Crystal	Space group	System	Theory	Remark	Result	observed
SrV3O7	Pmmn	Nb on the vanadium site (9-fold site), 1 in every 12 substituted	GGA-PBEsol	doubtful	calculated largest E_g near the Fermi energy 0.309 eV	-
chalcopyrite AgGaSe2	I-42d	P substituting for Se, 1 in 16	r2SCAN0	doubtful	calculated largest E_g near the Fermi energy 1.542 eV	undoped AgGaSe2 (I-42d): band gap = 1.8 eV (powder, optical band gap)
AlBrI2	Cm	neutral Br vacancy, 36-atom cell	DD-PBE0	-	calculated largest E_g near the Fermi energy 2.982 eV; calculated energy separation between the highest filled and lowest empty states 2.982 eV; net magnetic moment of the simulation cell (spin only) 1 μB; maximum spin magnetic moment on a single atom 0.319 μB	-
B5N3P2	Imm2	neutral B-on-P antisite, 70-atom cell	HSE06	-	calculated largest E_g near the Fermi energy 1.162 eV; calculated energy separation between the highest filled and lowest empty states 1.162 eV	-
Ag2CdSnS2Se2	C2	neutral native Sn interstitial, 32 atoms per supercell	vdW-DF-cx	-	calculated largest E_g near the Fermi energy 0.414 eV; calculated energy separation between the highest filled and lowest empty states 0.414 eV	-
NiTa2O6	P42/mnm	Pb substituting for Ni, 1 in 4	HSE06	-	calculated largest E_g near the Fermi energy 2.278 eV; calculated energy separation between the highest filled and lowest empty states 2.278 eV; net magnetic moment of the simulation cell (spin only) 6 μB; maximum spin magnetic moment on a single atom 1.771 μB	-
In2Al3P4Sb	Cm	-	DD-RSH-CAM	-	calculated largest E_g near the Fermi energy 1.798 eV; calculated energy separation between the highest filled and lowest empty states 1.798 eV	-
elpasolite-type K2LiFeF6	-	neutral native F interstitial, 30 atoms per supercell	HISS	doubtful	calculated largest E_g near the Fermi energy 1.964 eV	-
CaMn2SnO6	R3	In on the Sn site, 1 in every 4 substituted	TPSSh	-	calculated largest E_g near the Fermi energy 0.591 eV; calculated energy separation between the highest filled and lowest empty states 0.000 eV; net magnetic moment of the simulation cell (spin only) 31 μB; maximum spin magnetic moment on a single atom 4.084 μB	-
MgVO3	Cmcm	Sc substituting for V, 1 in 8	r2SCAN+rVV10	doubtful: the cell's symmetry or starting geometry may have kept it from a lower structure	calculated largest E_g near the Fermi energy 1.389 eV; calculated energy separation between the highest filled and lowest empty states 0.000 eV	-
CsRbSn2O3	R-3m	-	TM	-	calculated largest E_g near the Fermi energy 1.087 eV; calculated energy separation between the highest filled and lowest empty states 1.087 eV	-
Cs3IrO4	I4/mmm	-	HISS	doubtful	calculated largest E_g near the Fermi energy 2.366 eV	-